At the r2SCAN, of the electrons alone, at long wavelengths level, PbZnS2 (Pnma, orthorhombic) shows a refractive index of 2.712 and a birefringence of 0.079.
At the r2SCAN level, SrAlB4 (P6/mmm, hexagonal) shows an energy of formation of -0.03 eV/atom.
According to r2SCAN, ThMn4As4 (P2/m) has a density of 5.87 g/cm³ and a cohesive energy of 4.02 eV/atom.
According to HSE06, TiSnO3 (R3m, rhombohedral) has a theoretical least direct gap of 2.78 eV.
At the r2SCAN level, ZrGa2 (Fd-3m, cubic) shows a volume of 17.0 Å³/atom. As measured, ZrGa2 (Cmmm) has a volume of 17.69 Å³/atom (diffraction).
According to r2SCAN, BiNi3S2 (I4/mmm, tetragonal) has a volume of 16.3 Å³/atom.
At the optB86b-vdW level, (HF)2(NOF3) (Pm, monoclinic) shows a volume of 11.9 Å³/atom.
According to r2SCAN+rVV10, Rb2TlCl3 (P-3m1) has a net moment of 0.00 μB/atom.
At the r2SCAN+rVV10 level, K2Pb2O3 (I213) shows a volume of 20.8 Å³/atom. When it is measured, the volume is 21.31 Å³/atom (diffraction).
At the r2SCAN level, SrCaPb2S4 (P4/nmm) shows a theoretical band gap of 1.31 eV.
According to r2SCAN, NaNbMoO6 (R3, rhombohedral) has a density of 4.44 g/cm³, an energy above competing phases of 51 meV/atom and a cohesive energy of 5.78 eV/atom.
According to r2SCAN, Ac5Ge3 (P63/mcm) (remark: the magnetic order is undecided) has a largest atomic moment of 0.07 μB, a magnetisation of 0.03 T, a size of the spin polarisation at Fermi level of 38 % and a lead of parallel spins over the best other order of 2 meV per magnetic atom.
According to r2SCAN, CrB-type strontium monosilicide (Cmcm, orthorhombic) has a spin polarisation of the current, negative for the minority spin of 0.0 %.
At the r2SCAN level, ZnHf(CN2)3 (P-6c2, hexagonal) (remark: without LO-TO splitting) shows a top optical phonon of 2284 cm-1.
At the PBE level, PtS-type platinum(II) oxide shows a net moment of 0.00 μB/atom.
At the r2SCAN, on the structure from HSE06, of the electrons alone, at long wavelengths level, BaPtSe (Cmcm, orthorhombic) shows a refractive index in r2SCAN of 2.992 and a birefringence in r2SCAN of 0.842.